Computed values

| Formula | Space group | System | Functional | Remark | Result | measured |
|---|---|---|---|---|---|---|
| Pt6TiMg | P4/mmm, no. 123 | - | EAM (force field) | - | volume 16 Å³ per atom | - |
| Mn3PtB2 | Fmm2, no. 42 | - | DFT-r2SCAN | without LO-TO splitting | top optical phonon 482 cm⁻¹ | - |
| SrAl2O4 (strontium monoaluminate) | Fd-3m, no. 227 | - | r2SCAN+rVV10 | - | energy of formation -3.1 eV per atom | SrAl2O4 (P21): formation enthalpy -2325 kJ/mol (298 K, Barin's thermochemical tables) |
| Zn3Ge | Pm-3m, no. 221 | - | DFT-HSE06 | doubtful | mean Fermi velocity 12.57 10⁵ m/s | - |
| H3BOF4 | P-1, no. 2 | at 4.5 GPa | PET-OMAD-S+D3(BJ) (machine-learned potential) | - | lowest optical phonon at the zone centre (negative if imaginary) 97.08 cm⁻¹ | - |
| Tl2PdHgF6 | C2/m | - | r2SCAN+SOC | - | energy of formation -1.7 eV per atom | - |
| Al3P2As | I-4m2, no. 119 | - | PBEsol on HSE06 bands + spin-orbit coupling | - | electron mobility at 300 K (mean over directions) 511.1 cm²/(V s); electron mobility at 300 K (in the basal plane) 495.0 cm²/(V s); electron mobility at 300 K (along c) 543.2 cm²/(V s); electron mobility at 300 K (in the strained plane, on average) 495.0 cm²/(V s); electron mobility at 300 K (normal to the strained plane) 543.2 cm²/(V s); hole mobility at 300 K (mean over directions) 155.4 cm²/(V s) | - |
| Ta2KCsO6 | Fm-3m, no. 225 | - | DFT-PBEsol | - | bulk modulus 198 GPa | - |
| AgAlS2 (silver thioaluminate) | R-3m, no. 166 | - | DFT-r2SCAN | - | volume 20 Å³ per atom | AgAlS2 (P3m1): volume 18.14 Å³/atom (diffraction) |
| GaAgSe2O8 | C2/m, no. 12 | (001) in-plane biaxial strain of -2% | r2SCAN+D3(BJ)-ATM | without LO-TO splitting | top optical phonon 968 cm⁻¹ | - |
| GaMnSi | I4/mmm, no. 139 | - | DFT-r2SCAN | - | energy of formation -0.1 eV per atom | - |
| In3AlN2PAs | P1, no. 1 | -2% strain applied along the [001] axis | DFT-r2SCAN | - | lowest optical phonon at the zone centre (negative if imaginary) 82.13 cm⁻¹ | - |